Calculated properties

layered LiO$_2$Rh
functional: ωB97X
computed smallest valence-to-conduction band gap at the same k-point: 8.812 eV

B$_4$NP$_3$ in Imm2, +1% biaxial strain in the (010) plane
functional: HSE06
computed smallest valence-to-conduction band gap at the same k-point: 1.202 eV

pseudocubic Si3P4 in P-43m, -0.75% biaxial strain in the (110) plane
functional: HSE06
computed smallest valence-to-conduction band gap at the same k-point: 1.035 eV

LaAlSe2 in P21
functional: r2SCAN+D3(BJ)
computed smallest valence-to-conduction band gap at the same k-point: 1.076 eV

magnesium zinc oxide (MgZn$_3$O$_4$) in P-43m, at 2 GPa
functional: PBEsol
computed smallest valence-to-conduction band gap at the same k-point: 1.277 eV
experiment: MgZn3O4 (alloy, P63mc): band gap 3.83 eV (film, optical absorption)

PbS$_2$Se$_2$Zn$_3$ in Pm, on the lattice of HgZn3S2Se2
functional: r2SCAN
computed smallest valence-to-conduction band gap at the same k-point: 2.110 eV

SrPbSe2 in R-3m, on the lattice of CaPbSe2
functional: WC
computed smallest valence-to-conduction band gap at the same k-point: 1.321 eV

BeZn5SSe5 in Pm, at 1.5 GPa
functional: MGGAC
computed smallest valence-to-conduction band gap at the same k-point: 3.019 eV

Al$_3$AsGaSb$_3$ in P3m1, +2.4% uniaxial strain along [0001], other dimensions held
functional: revM06
computed smallest valence-to-conduction band gap at the same k-point: 1.594 eV
strain energy per atom: 4.983 meV per atom
tension-positive uniaxial stress: 2.800 GPa

scandium indium gallium nitride (ScInGaN$_3$) in P3m1, at 6 GPa
functional: GW (G0W0@HSE06)
computed smallest valence-to-conduction band gap at the same k-point: 3.225 eV

BGa$_4$Sb$_5$ in Imm2
functional: HISS+SOC
computed smallest valence-to-conduction band gap at the same k-point: 0.775 eV

KLiZnS2 in I-4m2
functional: HSE06
computed smallest valence-to-conduction band gap at the same k-point: 3.750 eV

cadmium tin zinc telluride (CdSnZn$_2$Te$_4$) in I-4, -0.75% uniaxial strain along [001]
functional: evGW@r2SCAN
computed smallest valence-to-conduction band gap at the same k-point: 2.064 eV

tungsten aluminum oxide (WAlO$_4$) in C2/m, +0.5% biaxial strain in the (010) plane
functional: HSE06
computed smallest valence-to-conduction band gap at the same k-point: 2.381 eV
strain energy per atom: 0.807 meV per atom
mean in-plane normal stress in the tension-positive convention: 2.613 GPa

AlB$_2$N$_3$ in Imm2, at 20 GPa
functional: DD-r2SCANH
computed smallest valence-to-conduction band gap at the same k-point: 5.558 eV

SrBi2O6 in P-31m, +4.5% biaxial strain in the (10-10) plane, other dimensions held
functional: HSE06
computed smallest valence-to-conduction band gap at the same k-point: 2.647 eV
strain energy per atom: 32.65 meV per atom
mean in-plane normal stress in the tension-positive convention: 6.571 GPa

Ga4TeSeS2 in Cm, +2% biaxial strain in the (100) plane
functional: HSE06+D3(BJ)
computed smallest valence-to-conduction band gap at the same k-point: 1.237 eV
strain energy per atom: 7.026 meV per atom
mean in-plane normal stress in the tension-positive convention: 2.281 GPa

cubic strontium dichloride, -2.4% uniaxial strain along [110], other dimensions held
functional: HISS+SOC
computed smallest valence-to-conduction band gap at the same k-point: 7.403 eV
experiment: unstrained SrCl2 (Fm-3m): band gap 7.5 eV (Cl K and L2)

BaCa3Se4 in P4/mmm, at 6 GPa
functional: PBEsol
computed smallest valence-to-conduction band gap at the same k-point: 1.460 eV

F$_5$N$_2$P in Immm
functional: DSH+SOC
computed smallest valence-to-conduction band gap at the same k-point: 14.40 eV

K2PtSe2 in Immm, +1.5% shear strain between [100] and [010]
functional: PBEsol
computed smallest valence-to-conduction band gap at the same k-point: 1.517 eV

chalcopyrite CuGaTe2 in I-42d
functional: BEEF-vdW
remark: doubtful: the gap is so narrow that the bands may be crossed or inverted
computed smallest valence-to-conduction band gap at the same k-point: 0.135 eV
experiment: band gap 1.24 eV (300 K, p-type)

wurtzite magnesium telluride in P6$_3$mc, -2% uniaxial strain along [11-20]
functional: DD-PBE0
computed smallest valence-to-conduction band gap at the same k-point: 3.622 eV
experiment: unstrained MgTe (β, wurtzite, P63mc): band gap 3.49 eV (direct)

S$_6$Se$_2$Sn$_3$Zr in R-3m, on the lattice of TiSn3S6Se2
functional: evGW0@r2SCAN
computed smallest valence-to-conduction band gap at the same k-point: 1.363 eV

CsAlO2 in I41/amd
functional: rVV10
computed smallest valence-to-conduction band gap at the same k-point: 4.197 eV

cesium calcium cadmium sulfide (Cs$_2$CaCd$_2$S$_4$) in C2/m, -2.4% uniaxial strain along [100]
functional: PBEsol
computed smallest valence-to-conduction band gap at the same k-point: 1.945 eV

LaN$_2$OTa in Pmc2$_1$
functional: evGW@r2SCAN
computed smallest valence-to-conduction band gap at the same k-point: 2.643 eV
experiment: LaN2OTa (alloy, Imma): band gap 2.0 eV (optical measurement)

Y3ScO6 in R-3
functional: HSE06
computed smallest valence-to-conduction band gap at the same k-point: 6.218 eV

CsYSnCl6 in P312, -2.25% biaxial strain in the (0001) plane, other dimensions held
functional: rVV10
computed smallest valence-to-conduction band gap at the same k-point: 3.911 eV

AsGa$_2$InSb$_2$ in Cm
functional: LAK
computed smallest valence-to-conduction band gap at the same k-point: 0.241 eV

potassium silver zirconium selenide (KAg$_3$ZrSe$_4$) in P-43m, +0.8% uniaxial strain along [110]
functional: HISS
computed smallest valence-to-conduction band gap at the same k-point: 3.213 eV
strain energy per atom: 0.073 meV per atom
tension-positive uniaxial stress: 0.096 GPa

orthorhombic perovskite lanthanum gallium oxide, -1.5% biaxial strain in the (001) plane
functional: optB86b-vdW
computed smallest valence-to-conduction band gap at the same k-point: 3.759 eV
experiment: unstrained LaGaO3 (Pnma): band gap 4.4 eV